At the PBEsol+SOC level, Ta2W (Fmmm) (+1.5% uniaxial strain along [100], other dimensions held) shows a density of states within about 0.2 eV of the Fermi level of 0.942 states/eV per atom and a mean Fermi velocity of 5.378 10⁵ m/s.

According to r2SCAN+rVV10, AgBiI4 (Imma) (+1.5% shear strain between [100] and [001]) has a calculated band gap of 1.2 eV. As measured, unstrained AgBiI4 (rudorffite, hexagonal setting, R-3m) has a band gap of 1.72 eV (powder, UV-vis diffuse reflectance).